Calculated properties

compound; space group; case; method; remark; result; experimental value
Hf3Si3N8; C2; -; rSCAN; doubtful: it includes the strain energy of another functional's geometry; E_form -1.46 eV per atom; -
KLaO6Zr2; Fm-3m; -; GGA-PBE; -; bulk modulus 158 GPa; -
MoP3TaW; P3m1; +1.5% uniaxial deformation along [0001]; GGA-PBEsol; doubtful: the k-mesh, or the interpolation on it, may be too coarse; near-Fermi-level density of states (DOS, window half-width ≈ 0.2 eV) 0.431 states/eV per atom; -
FeIrMnNi5; Pmm2; -; GGA-PBEsol; -; magnetic moment per atom 1.11 Bohr magnetons per atom; -
hafnium silicate (HfSiO4); P2; -; GGA-PBE; doubtful: it includes the strain energy of another functional's geometry; E_form -3.06 eV per atom; HfSiO4 (I41/amd): formation enthalpy -2050 kJ/mol (powder, 298 K, drop solution calorimetry)
ZrW5N6; C2/m; -; GGA-PBEsol; -; cell volume per atom 10.7 Å3/atom; -
SSe7Zr4; -; nanosheet; HSE06 hybrid DFT; -; calculated bandgap energy 1.22 eV; -
CoNiO2; P2/m; biaxially strained by +0.8% in the (100) plane; GGA-PBE; -; "unit-cell parameter a 3.007 Å; cell parameter along the b axis 2.919 Å; lattice parameter c 4.287 Å; mass per unit volume 6.602 g cm⁻³; mean NN distance 2.095 Å; min. Co–1NN distance 2.095 Å"; -
PdCd3; Pm-3m; +3% uniaxial strain along [001], other dimensions held; GGA-PBEsol; -; calculated bandgap energy 0.00 eV; -
Al6As3PSb2; P3m1; pressure: 2 GPa; GGA-PBE; -; "unit-cell parameter a 4.087 Å; lattice parameter c 20.25 Å; mass per unit volume 3.748 g cm⁻³; mean NN distance 2.473 Å; min. Al–1NN distance 2.373 Å; maximum first-shell bond length around aluminum 2.661 Å"; -
GaIn10Sn; C2; +2.4% (001) biaxial strain, out-of-plane dimension fixed; GGA-PBE; doubtful; energy relative to the unstrained structure 7.270 meV/atom; -
beta-Fe2O5P; I41/amd; -; GGA-PBEsol; -; cell volume per atom 11.1 Å3/atom; volume 11.08 Å³/atom (293 K, diffraction)